First-principles data

PBE run on TbCo3As in P4/nmm finished: mean atomic volume = 15 Å3/atom
HSE03 run on cesium copper bromide (CsCu2Br3) in Cmcm finished: computed bandgap = 2.8 eV; vs expt.: optical gap 3.89 eV (powder, photoluminescence excitation peak at room temperature)
AM05 run on ordered ZnGa0.5In1.5O4 in R-3m finished: computed min. direct gap = 1.494 eV
r2SCAN run on Mg3SeTe2 in Imm2, biaxially strained by +2.25% in the (010) plane finished: mean atomic volume = 32 Å3/atom
PBEsol+D3(BJ) run on zinc-blende gallium monophosphide, -3% biaxial strain parallel to (001), zero out-of-plane strain finished: computed bandgap = 1.2 eV; vs expt.: unstrained GaP (F-43m): band gap 2.26 eV (300 K)
PBEsol run on Al2In3NSb4 in R3m finished: theoretical density = 5.246 g/cm3, mean nearest-neighbor separation = 2.554 Å, a-axis length = 4.297 Å, c lattice constant = 53.42 Å, avg. NN distance at the Sb site (4 neighbors) = 2.713 Å
RPBE+D3 run on ordered Sn0.25Ge0.25Si0.5O2 in Cmmm, biaxially strained by +1.6% in the (001) plane finished: harmonic mean of the directional hole effective masses = 1.438 mₑ
LDA (VWN) run on FeCoNi2B4 in Pmm2, Pmm2 order with 60% unlike pairs finished: net spin moment = 0.1 Bohr magnetons per atom
PBEsol run on TaZrCN in P3m1 finished: mean atomic volume = 12 Å3/atom
optB86b-vdW run on Cu3Co2Ni intermetallic in P-3m1 finished: density of electronic states g(E) within roughly 0.2 eV on either side of the Fermi level = 1.039 states/eV per atom, spin polarisation near the Fermi level = -74.82 %, maximum local spin moment = 1.456 Bohr magnetons
PBE run on ordered Hf0.25Zr0.75O2 in P-4m2, shear strain of +4.5% between the [001] and [110] directions finished: computed min. direct gap = 4.158 eV
LDA run on ordered GaTe0.5Se0.5 in R3m finished: incompressibility = 30 GPa
PBEsol run on MgZnTe2 in R3m finished: ε(0) = 10
PBE run on hafnium tantalum silicide (HfTaSi2) in Pmmm finished: heat of formation = -0.3 eV/atom
PBE run on ordered Ba0.5Ca0.5AuSi in Pmm2 finished: mean atomic volume = 25 Å3/atom
PBE0 run on Zn2HfTiO6 in C2/m finished: computed bandgap = 4.7 eV